Calculated properties

At the DFT-r2SCAN level, Ta3W2In in Cmcm shows a mean atomic volume of 18.3 A^3/atom.

At the r2SCANh level, Zn15PdTe15 in Pmn21 shows a mean atomic volume of 28.0 A^3/atom.

According to DFT-r2SCAN, CsBa3Nb4O13 in P4/mmm has a mean atomic volume of 15.2 A^3/atom.

According to DFT-r2SCAN, RaSiO3 in C2/c has a mean atomic volume of 18.3 A^3/atom.

At the r2SCANh level, Li7Ag2Ta15O44 in R3 shows a mean atomic volume of 11.9 A^3/atom.

According to HSEsol, CaSiN2 in P212121 has a mean atomic volume of 12.1 A^3/atom. Experiment gives CaSiN2 (Pbca) a volume of 12.11 Å³/atom (150 K, diffraction).

According to DFT-PBEsol, AlMo6S8 in P1 has a mean atomic volume of 17.6 A^3/atom.

At the DFT-r2SCAN level, V2WC3 in Immm shows a mean atomic volume of 9.4 A^3/atom.

At the r2SCAN+rVV10 level, Zn4GeTe5 in Imm2 shows a mean atomic volume of 29.8 A^3/atom.

According to DFT-r2SCAN, Ta3Ge2C2 in P63/mmc has a mean atomic volume of 14.1 A^3/atom.

According to DFT-r2SCAN, Co5Ga4Ge in P212121 has a mean atomic volume of 12.2 A^3/atom.

At the r2SCAN+rVV10 level, Ag2HgSnTe2S2 in C2 shows a mean atomic volume of 28.2 A^3/atom.

At the DFT-r2SCAN level, Si2P3H in Cmc21 shows a mean atomic volume of 18.1 A^3/atom.

According to DFT-r2SCAN, LBO (LiB3O5) has a mean atomic volume of 8.9 A^3/atom. When it is measured, the volume is 9.11 Å³/atom (198 K, diffraction).

At the r2SCAN+U level, CuMnO2 in C2/m shows a mean atomic volume of 11.6 A^3/atom. In experiments on it, the volume is 11.38 Å³/atom (diffraction).

According to r2SCAN+U, Rb2Ti2O5 in C2/m has a mean atomic volume of 16.7 A^3/atom.

At the r2SCAN+rVV10 level, La4Si2PO8Cl in Pnma shows a mean atomic volume of 16.0 A^3/atom.

According to DFT-r2SCAN, Ca3Ga3Ge3O14 in P321 has a mean atomic volume of 12.4 A^3/atom.

According to DFT-r2SCAN, TiNiCu2 in I4/mmm has a mean atomic volume of 12.2 A^3/atom.

At the DFT-r2SCAN level, Nb5MoC6 in Cmcm shows a mean atomic volume of 11.0 A^3/atom.

At the DFT-r2SCAN level, Sr3Ca3RhPd2 in P-6 shows a mean atomic volume of 28.8 A^3/atom.

According to DFT-r2SCAN, Ba3IrTe5 in P63/mcm has a mean atomic volume of 34.5 A^3/atom.

According to r2SCAN+rVV10, Cs2Au in P63/mmc has a mean atomic volume of 63.6 A^3/atom.

At the DFT-r2SCAN level, CrNi14Si in Pmmm shows a mean atomic volume of 10.7 A^3/atom.